Calculated properties

| crystal | space group | case | theory | theoretical band gap [eV] | measured |
|---|---|---|---|---|---|
| Y2InGaS6 | P-6m2 | at 6 GPa | HSE06@PBE | 1.45 | - |
| AlSc₃N₄ | P-43m | -0.75% uniaxial strain along [110] | GW (G0W0@PBE) | 3.49 | - |
| gallium(II) selenide (GaSe) | P6₃/mmc | started as NiAs type | HSE | 0.00 | GaSe (2H epsilon layered hexagonal, P-6m2): band gap 1.96 eV (300 K, photoconductivity spectroscopy) |
| 4H-silicon carbide | - | +1.5% biaxial strain in the (0001) plane, other dimensions held | GGA-PBE | 2.21 | unstrained SiC (4H, P63mc): band gap 3.26 eV (indirect) |
| In2GaAlO6 | P-6m2 | -2.25% biaxial strain in the (0001) plane, other dimensions held | HSE06@PBE | 3.88 | - |
| Ba2TiSnO6 | P4mm | - | GGA-PBEsol | 2.45 | - |
| AlTaO4 | P-4m2 | at 4.5 GPa | HSE06@PBE | 5.09 | - |
| ZnGeSi₂N₄ | I-4 | -3% uniaxial strain along [001] | optB88-vdW | 0.00 | - |
| Ti₂SnPb₃O₉ | P4mm | - | LAK | 2.21 | - |
| NbTaAl₂O₈ | Cm | -1% biaxial strain in the (010) plane | GGA-PBE | 3.63 | - |
| AlCo₂CuO₄ | C2/m | at 12 GPa | GGA-PBE | 0.00 | - |
| Hf₂ZrBa₃O₉ | P4/mmm | -3% uniaxial strain along [001] | HSE06@PBE | 5.14 | - |
| WMoO6 | Amm2 | at 1.5 GPa | GLLB-SC | 2.90 | - |
| SnHfPb₂O₆ | I4/m | - | GGA-PBEsol | 2.32 | - |
| Zn₂CdO₃ | Imm2 | +1.5% biaxial strain in the (001) plane | HSE06@PBE | 1.66 | - |
| ThGeSe | I4/mmm | -1.2% uniaxial strain along [100] | WC | 0.00 | - |